Calculated properties

- Zn4CuCa2Ge3 (C222), point defect As_Ge (4-fold site), 1 of 9 replaced: vdW-DF3-opt1 (remark: doubtful: it includes the strain energy of another functional's geometry) ΔE_sub -0.04 eV
- Sn4In2PdSr2 (I4/mmm), point defect La_Sr, 1 of 8 replaced: DFT (r2SCAN) average DOS within approximately ±0.4 eV of the Fermi level 0.466 states/eV per atom
- GaPd2MgSr (I-4m2), point defect Zn_Ga, 1 of 5 replaced: r²SCAN+SOC ΔE_sub 0.39 eV
- NiCo6Ir (P-6m2): hybrid DFT (HSE06) (remark: doubtful: the run may have ended in a false, metastable or unconverged electronic or spin state) average DOS within approximately ±0.4 eV of the Fermi level 0.449 states/eV per atom, spin polarization near the Fermi level -52.29 %, largest single-site spin moment (m_max) 2.094 Bohr magnetons
- wolframite WNiO4(010) surface, 11.2 Å slab: hybrid DFT (HSE06) (remark: not the ground state) calculated electronic band gap 3.58 eV; vs experiment: bulk WNiO4 (monoclinic wolframite, P2/c): band gap 3.0 eV (powder, 300 K, optical absorption)
- Co4Ti3ZrGe4 (Cm): PET-OMat-S (machine-learned potential) B0 139 GPa
- VAgF6 (R-3), neutral point defect Vac_F, 32-atom host supercell: RS-DDH calculated E_LUMO − E_HOMO 2.084 eV, total spin moment per cell 1 Bohr magnetons, largest single-site spin moment (m_max) 0.805 Bohr magnetons
- ZnCd2MgSe4(11-20) surface (P3m1), 10.5 Å slab: DFT (PBEsol) conduction band minimum below the vacuum level 4.12 eV
- MgC2 (P42/mnm), point defect Au_Mg, 1 of 16 replaced: DFT-LDA total spin moment per cell 0.994 Bohr magnetons, largest single-site spin moment (m_max) 0.394 Bohr magnetons
- InNbTi2 (P4/mmm), neutral point defect In_Nb, 32-atom host supercell: rev-vdW-DF2 average DOS within approximately ±0.4 eV of the Fermi level 1.011 states/eV per atom
- InCuNi2 (I-4m2), neutral point defect V_Cu, pure-element reservoirs, 32-atom supercell: hybrid DFT (HSE06) (remark: doubtful: it includes the strain energy of another functional's geometry) ΔEf 0.71 eV
- GaInTe2, point defect Ni_In in a sheet, 1 of 9 replaced: hybrid DFT (HSE06) (remark: doubtful) conduction band minimum below the vacuum level 4.95 eV